Computed values

| Compound | Space group | System | experiment | Functional | Remark | Result |
|---|---|---|---|---|---|---|
| wurtzite AlP | - | under uniaxial strain of +2% in the [11-20] direction | unstrained AlP (zincblende, F-43m): smallest direct gap 3.63 eV (at zone centre, extrapolated to 0 K) | GW (G0W0@PBE) | - | theoretical min. direct gap 3.121 eV |
| SnAg2Br4Cl2 | I4/mmm | - | - | PBEsol | - | atomic volume 25.8 A^3/atom |
| TmCd | Pm-3m | on the lattice of TmZn | - | LDA | - | net spin moment 0.61 Bohr magnetons per atom |
| PbCdAs2 | P-4m2 | at p = 2 GPa | - | AM05 | - | atomic volume 28.7 A^3/atom |
| NbS2 | P-3m1 | - | NbS2 (P63/mmc): band gap 0 eV (a metal, no gap) | rev-vdW-DF2 | - | theoretical electronic band gap 0.00 eV |
| Au4Ni3 | Cm | ferromagnetic | - | PBEsol | - | net spin moment 0.15 Bohr magnetons per atom |
| AlGaIn2S6 | P-6m2 | at p = 3 GPa | - | PBEsol | - | atomic volume 20.1 A^3/atom |
| IrCoSi4 | R-3m | - | - | LDA | doubtful: it includes the strain energy of another functional's geometry | formation enthalpy -0.55 eV atom⁻¹ |